DFT results

r²SCAN predicts that cubic FeRh2Cu (Fm-3m) has a volume of 13 Å³ per atom.
r²SCAN predicts that K3NaOs2O9 (P63/mmc) has a volume of 15 Å³ per atom. When it is measured, the volume is 14.87 Å³/atom (293 K, diffraction).
r²SCAN predicts that SrCu2Zn3 (P6/mmm) has a volume of 17 Å³ per atom.
r²SCAN+rVV10 predicts that NbOTe4Cl4 (P-1) has a volume of 29 Å³ per atom. In experiments on it, the volume is 28.48 Å³/atom (200 K, diffraction).
r²SCAN predicts that trigonal SrPdCr2O8 (P-3) has a volume of 15 Å³ per atom.
r²SCAN predicts that cubic Cr2GeS4 (Fd-3m) has a volume of 19 Å³ per atom.
r²SCAN gives rhombohedral PbTiO3 (R-3) a volume of 16 Å³ per atom. As measured, PbTiO3 (P4mm) has a volume of 12.63 Å³/atom (diffraction).
r²SCAN+rVV10 gives orthorhombic BaBi5 (Cmmm) a volume of 34 Å³ per atom.